Formula, Space group, System, Method, Remark, Result, measured
tetragonal GePb₃, I4̄2d, -, WC, doubtful: it includes the strain energy of another functional's geometry, formation energy from the elements 0.3 eV atom⁻¹, -
hexagonal SnPdZr, P6₃/mmc, -, MS1, -, V/N 19 Å^3/atom, SnPdZr (F-43m): volume = 21.05 Å³/atom (diffraction)
tetragonal Al₃NAs₂, I4̄m2, "+4.5% biaxial strain in the (001) plane, other dimensions held", DFT (LDA), -, E(ε) − E(0) 48.28 meV per atom; average of the two in-plane principal stresses (tension taken as positive) 9.163 GPa, -
trigonal GaIn₅P₄Sb₂, P3m1, -, DFT-PBEsol, -, wavenumber of the lowest-lying optical phonon at the Brillouin zone centre (negative if imaginary) 24.20 1/cm; lattice thermal conductivity (κ_xx + κ_yy + κ_zz)/3 at 300 K 6.499 W/m-K; basal-plane (⊥ c) lattice thermal conductivity at T = 300 K 7.750 W/m-K; average κ_L at 300 K (isotopically pure) 6.523 W/m-K, -
tetragonal AlSr₂O₃H, I4mm, at 3 GPa, DFT-PBEsol, without LO-TO splitting, highest-frequency Γ mode without LO–TO splitting 967 1/cm, -
monoclinic Zn₄Hg₂TeSSe₄, C2, +2.4% shear strain between [100] and [010], LMBJ, -, calculated E_g 1.5 eV, -
cubic Cu₂Si, Fm3̄m, -, PET-OMat-S (machine-learned potential), -, V/N 14 Å^3/atom, -
cubic InNiPdTi, F4̄3m, -, DFT-PBEsol, -, electronic DOS in a window of about ±0.2 eV centered on the Fermi energy 0.857 states/eV per atom; avg. Fermi velocity v_F 2.996 10⁵ m/s; G_VRH 34.49 GPa; Young's modulus E in the Hill approximation 96.68 GPa; elastic tensor component C11 181.7 GPa; elastic tensor component C12 154.4 GPa, -